| compound | symmetry | system | method | remark | result | expt. |
|---|---|---|---|---|---|---|
| baddeleyite-type O2Ti | P21/c | - | DFT-PBEsol | - | minimum first-shell coordination distance d_min of Ti 1.866 Å; longest Ti bond length in the first coordination shell 2.185 Å | - |
| HfSi | Cmmm | - | DFT (LDA) | - | volume 16.5 Å³ per atom | HfSi (Pnma): volume 16.97 Å³/atom (diffraction) |
| AuPd3 | I4/mmm | - | PW91 | - | calculated band gap 0.00 eV | - |
| PtIn2 | Fm-3m | - | MACE-MPA-0 (machine-learned potential) | - | Voigt–Reuss–Hill shear modulus 27.47 GPa; Hill-averaged Young's modulus 74.08 GPa; elastic constant C11 109.4 GPa; elastic constant C12 67.56 GPa; elastic constant C44 32.94 GPa | - |
| AuBi4 | Ccce | - | DFT (LDA) | - | electronic DOS in a window of about ±0.2 eV centered on the Fermi energy 0.389 states/eV per atom | - |
| InS | P63/mmc | - | r²SCAN+D3(BJ) | - | relative energy E_rel (reference: P-6m2 structure) -0.28 meV per atom | - |
| CrVTe4 | P-6m2 | - | r²SCAN+rVV10 | doubtful | electronic DOS in a window of about ±0.2 eV centered on the Fermi energy 0.361 states/eV per atom; near-E_F spin polarization 62.83 % | - |
| Ag2AuSc | Fm-3m | fixed AuScZn2 cell | DFT-PBE | without LO-TO splitting | ω_max(Γ) 236 1/cm | - |
| MoNTa | P4/nmm | - | DFT-r2SCAN | - | a-axis lattice constant 3.080 Å; lattice parameter c 7.835 Å; D_calc 13.00 g cm⁻³; avg. NN distance r_NN 2.198 Å; minimum first-shell coordination distance d_min of Ta 2.205 Å; longest Ta bond length in the first coordination shell 2.271 Å | a = 3.081, c = 7.8 Å (diffraction) |
| Co12MoNb3 | P4/mmm | - | DFT-PBE | - | electronic DOS in a window of about ±0.4 eV centered on the Fermi energy 1.018 states/eV per atom | - |
| AlGa2In2P5 | R3m | - | DFT-PBEsol | - | a-axis lattice constant 3.972 Å; lattice parameter c 48.80 Å; D_calc 4.117 g cm⁻³; avg. NN distance r_NN 2.391 Å | - |
| AsF6KRb2 | Fm-3m | fixed Rb2KInF6 cell | DFT-PBEsol | - | calculated minimum direct band gap 4.500 eV | - |
| Fe7Ga16Ti6 | I4/mmm | - | DFT-PBE | - | largest atomic spin magnetic moment 1.660 μB | - |
| CuI | P4/nmm | -2% uniaxial deformation along [110] | optB88-vdW | - | calculated band gap 1.43 eV | unstrained CuI (F-43m): band gap 2.95 eV |
| rhombohedral Ba2BiO6Ta | - | - | DFT-r2SCAN | doubtful | hole eff. mass (directional harmonic avg.) 0.405 m0 | - |
| NbW3 | P2/m | - | DFT (LDA) | - | electronic DOS in a window of about ±0.2 eV centered on the Fermi energy 0.389 states/eV per atom; average Fermi velocity 7.907 10⁵ m/s | - |
| Sr2PbTiO6 | P4mm | -0.5% uniaxial strain along [100] | DFT-PBEsol | - | lattice parameter c 9.151 Å; D_calc 6.213 g cm⁻³; avg. NN distance r_NN 2.093 Å; minimum first-shell coordination distance d_min of O 1.746 Å; longest O bond length in the first coordination shell 2.102 Å | - |
| Bi4GeSnTe8 | - | freestanding sheet | rSCAN | - | calculated minimum direct band gap 0.582 eV | - |
| Se4SnTi | - | freestanding sheet, fixed SnGeSe4 cell | DFT (LDA) | - | vacuum work function 5.81 eV | - |
| W2CrS6O3 | Cmmm | - | DFT-r2SCAN | - | net magnetic moment μ 0.21 μB per atom | - |
| HfZr4N5 | C2/m | - | DFT-r2SCAN | - | volume 12.0 Å³ per atom | - |
| Ge2Ta | I4/mmm | +2% uniaxial deformation along [100] | DFT-PBEsol | without LO-TO splitting | ω_max(Γ) 226 1/cm | - |
| Nb3WSe8 | Cmmm | at 6 GPa | DFT-PBEsol | - | electronic DOS in a window of about ±0.4 eV centered on the Fermi energy 0.604 states/eV per atom | - |
| In2Al4N5Sb | P3m1 | -1% biaxial strain in the (0001) plane | r²SCAN+rVV10 | - | electronic DOS in a window of about ±0.4 eV centered on the Fermi energy 0.100 states/eV per atom | - |